Computed values

M06 gives C14H12N2Se4 in P-1, #2 (at 2 GPa) a calculated electronic band gap of 1.76 eV.
DFT-PBEsol gives InGa5P2Sb4 in P3m1, #156 (+0.75% biaxial strain in the (0001) plane) an average volume per atom of 26.9 Å³/atom.
TASK predicts that V5W3Pd4 in Imm2, #44 (remark: doubtful: the average over energy may be far from the value at the Fermi level itself, and can even change the other way) has a density of states within about 0.4 eV of the Fermi energy of 0.737 states/eV per atom.
HSE06+D3 predicts that CClN in I4mm (at 4.5 GPa) has a calculated E_g^dir of 5.923 eV and a harmonic mean of the directional hole effective masses of 1.102 mₑ.
DFT-r2SCAN predicts that TlGeSbBr6 in P312 has an E_f of -0.82 eV/atom.
vdW-DF-C09 predicts that WTaMoRu5 in Cm, #8 has a density of states within about 0.2 eV of the Fermi energy of 0.888 states/eV per atom.
mTASK predicts that Cs2FeBrF6 in I4/mmm, #139 (spins ferromagnetic) has a net magnetic moment μ of 0.50 Bohr magnetons per atom.
r2SCAN+SOC predicts that Ba2ZnGa in Imm2, #44 (remark: doubtful) has a density of states within about 0.2 eV of the Fermi energy of 0.688 states/eV per atom.
DFT-PBEsol predicts that V2Nb2C3 in C2/m has an average volume per atom of 10.9 Å³/atom.
r2SCANh predicts that C6H6In2F2S4 in P-1, #2 (at 1 GPa) has a calculated E_g^dir of 4.168 eV.
DFT (LDA) gives CoPdGe2Si2 in R-3m, #166 a density of states within about 0.2 eV of the Fermi energy of 0.266 states/eV per atom.
PBEsol+DMFT gives Cd2InVAs4 in I-4, #82 (+1.5% biaxial strain in the (001) plane, other dimensions held) a long-time d-shell moment in the paramagnet (maximum over sites) of 0.095 Bohr magnetons, a largest instantaneous d-shell magnetic moment of 1.822 Bohr magnetons and a quasiparticle mass enhancement 1/Z of 1.113.
DFT-PBEsol gives AgAu4PdSn2 in Pm, #6 (Pm order with 56% unlike pairs) an average volume per atom of 18.0 Å³/atom.
DFT-r2SCAN predicts that Ni4Ag5 in I4/mmm, #139 has a single-crystal elastic constant C13 of 111.3 GPa, a single-crystal elastic constant C33 of 170.4 GPa, a single-crystal elastic constant C44 of 65.08 GPa, a maximum spin magnetic moment on a single atom of 0.644 Bohr magnetons, a ν (Hill average) of 0.346 and a polycrystalline longitudinal elastic wave velocity v_l of 4.323 km/s.
HSEsol predicts that Nb2VPt in P42/mmc, #131 (spins alternating (001) planes) has a net magnetic moment μ of 0.00 Bohr magnetons per atom.
WC predicts that LiAgScAlSe4 in Ama2, #40 (remark: doubtful: it includes the strain energy of another functional's geometry) has an energy relative to the I-4 ordering of 67.71 meV/atom.
DFT-HSE06 gives CaMgPb2P4 in Ama2, #40 a calculated electronic band gap of 0.00 eV.
DFT (LDA) predicts that Co3Ga in I4/mmm, #139 (on the lattice of Rh3Ga) has a net magnetic moment μ of 1.02 Bohr magnetons per atom.
LAK predicts that Nb2BiS6 in C2/m, #12 has a density of states within about 0.2 eV of the Fermi energy of 0.121 states/eV per atom.
MACE-MPA-0 (machine-learned potential) gives FeCoPt in P63/mmc, #194 a K_0 of 209 GPa.
PBEsol+DMFT predicts that Mg2RhAl3 in R-3m (at 10 GPa) has a long-time d-shell moment in the paramagnet (maximum over sites) of 0.000 Bohr magnetons, a largest instantaneous d-shell magnetic moment of 1.026 Bohr magnetons and a quasiparticle mass enhancement 1/Z of 1.017.
When C5H4N2O2 (P21/m) is measured, a = 6.008, b = 6.352, c = 7.483 Å (single crystal, 293 K, single-crystal X-ray diffraction, on the paper's own axes). r2SCAN+D3(BJ) predicts that C5H4N2O2 in P21/m, #11 (at 2 GPa) has an a of 5.742 Å, a unit-cell parameter b of 5.697 Å, a cell length c of 7.361 Å, a density of 1.833 g/cm³, a mean NN distance of 1.155 Å and a smallest first-neighbour distance of oxygen of 1.055 Å.
LDA (VWN) predicts that YPdAu4 in F-43m has a density of states within about 0.2 eV of the Fermi energy of 0.542 states/eV per atom.
DFT-PBEsol gives ScFeC2 in Amm2, #38 a longest Sc bond length in the first coordination shell of 2.814 Å.